First-principles data

* BaSrC4 (space group Cmmm): r2SCAN V/N 21.6 A^3/atom
* monoclinic Ta4GeSi7 (space group C2): PBEsol V/N 14.6 A^3/atom
* trigonal InGe3Te (space group P3m1): r2SCAN+rVV10 V/N 27.7 A^3/atom
* cubic In4Ge4O13F (space group F-43m): r2SCAN+rVV10 V/N 10.7 A^3/atom
* cubic GeClF (space group P213): r2SCAN V/N 23.0 A^3/atom
* cubic Ru3LaC (space group Pm-3m): r2SCAN+rVV10 V/N 14.8 A^3/atom
* cubic Ba2Ge4Te3Se7 (space group F-43m): r2SCAN+rVV10 V/N 31.3 A^3/atom
* MgCu5Cd4 (space group P4/mmm): r2SCAN V/N 15.6 A^3/atom
* AlB2-type Ga2Ca (space group P6/mmm): r2SCAN V/N 22.8 A^3/atom
* hexagonal Ta2S (space group P63/mmc): optB86b-vdW V/N 16.4 A^3/atom; vs observed: Ta2S (Pbcm): volume = 17.35 Å³/atom (diffraction)
* orthorhombic Cu3Na2Se3 (space group Cmcm): r2SCAN+rVV10 V/N 21.7 A^3/atom
* Sc2Te3 (space group C2/m): optB86b-vdW V/N 29.4 A^3/atom; vs observed: Sc2Te3 (Fddd): volume = 29.41 Å³/atom (298 K, diffraction)
* orthorhombic Sc4Se3S (space group Cmmm): r2SCAN+rVV10 V/N 19.5 A^3/atom
* orthorhombic MnGeO4 (space group Cmmm): r2SCAN V/N 9.3 A^3/atom
* tetragonal Bi2In (space group P4/nmm): r2SCAN V/N 32.1 A^3/atom
* monoclinic OsFeCa2O6 (space group P21/c): r2SCAN+U V/N 11.5 A^3/atom
* tetragonal GeSiSe4 (space group I-4): HSE06 V/N 27.6 A^3/atom
* RhTe2 (space group Pnma): PBEsol V/N 23.3 A^3/atom; vs observed: RhTe2 (Pa-3): volume = 22.27 Å³/atom (diffraction)
* GaSiPN4 (space group Cc): r2SCAN V/N 10.8 A^3/atom
* BiTa3S6 (space group P63/mcm): r2SCAN V/N 20.8 A^3/atom
* orthorhombic ZrHf3B4N (space group Pmmm): PBEsol V/N 11.5 A^3/atom
* monoclinic Ge2SeS (space group P21/m): optB86b-vdW V/N 22.3 A^3/atom
* trigonal Zr3SeS5 (space group P31m): r2SCAN+rVV10 V/N 23.4 A^3/atom
* hexagonal CrGa2Cu3O6 (space group P63/mcm): r2SCAN+U V/N 11.0 A^3/atom
* tetragonal GaNb2Ta (space group P42/mmc): PBEsol V/N 16.8 A^3/atom
* monoclinic Bi2SrO4 (space group C2/c): HSE06+D3 V/N 17.9 A^3/atom
* hexagonal Nb3LaS6 (space group P6322): r2SCAN+rVV10 V/N 21.3 A^3/atom
* Sn8Si4TeSe5S10 (space group P1): r2SCAN+rVV10 V/N 25.8 A^3/atom
* orthorhombic Zn2GeSiAs4 (space group P2221): HSE06 V/N 22.2 A^3/atom
* orthorhombic Ni2WHfB2 (space group Pmn21): r2SCAN V/N 10.9 A^3/atom
* orthorhombic InSbTe (space group Pnma): rev-vdW-DF2 V/N 33.7 A^3/atom
* tetragonal SnSb5Te4 (space group I4/mmm): r2SCAN+rVV10 V/N 30.5 A^3/atom